First-principles data

- CsMnSe$_2$ (#119): DFT-r2SCAN magnetic moment per atom 1.00 μB/atom
- MnGaGe (#69): HSE12s magnetic moment per atom 1.40 μB/atom [measured: MnGaGe (P4/nmm): saturation moment per atom 0.5533 μB (4.2 K, saturation magnetization)]
- K$_2$RuClBr$_5$ (#107): vdW-DF2 magnetic moment per atom 0.22 μB/atom
- CrPd$_3$ (#221), using the CrRh$_3$ cell parameters: WC magnetic moment per atom 0.62 μB/atom
- L21 ScCo$_2$Sn, pressurized to 20 GPa: HISS magnetic moment per atom 0.68 μB/atom [measured: ScCo2Sn (Fm-3m) at ambient pressure: saturation moment per atom 0.255 μB (at 4.2 or 5 K)]
- Co$_2$MnAl (#123): LAK magnetic moment per atom 1.03 μB/atom [measured: Co2MnAl (B2/L21): saturation moment per atom 1 μB (spontaneous magnetisation at 4.2 or 5 K)]
- CoPt$_2$Ni (#10), +1.2% (001) biaxial strain: WC magnetic moment per atom 0.81 μB/atom
- FeCo$_4$Pd (#10): DFT (LDA) magnetic moment per atom 1.61 μB/atom